SevenNet-0 (machine-learned potential) gives Zr<sub>2</sub>CIn MAX phase a polycrystalline shear modulus in the Voigt-Reuss-Hill approximation of 40.99 GPa, a VRH-averaged elastic modulus E of 110.3 GPa, a C<sub>11</sub> of 172.2 GPa, a C<sub>12</sub> of 88.25 GPa, a C<sub>13</sub> of 95.11 GPa and a C<sub>33</sub> of 175.1 GPa.
Experimentally, Cu2Al3 (P-3m1) has a = 4.106, c = 5.094 Å (powder). PBE gives Cu<sub>2</sub>Al<sub>3</sub> (space group P-3m1) a density of 4.615 g cm⁻³, a mean distance to the closest neighbouring atom of 2.478 Å, a unit-cell parameter a of 4.141 Å, a lattice parameter c of 5.041 Å and an average nearest-neighbor distance at the 11-coordinate Cu site of 2.635 Å.
PBE+D3(BJ) predicts that MoSSe (space group Cm) (at 0.5 GPa) has a theoretical minimum direct energy gap of 1.142 eV.
HSE06@PBE gives SnGeSSe<sub>3</sub> (space group P3m1) a theoretical E<sub>g</sub> of 0.63 eV.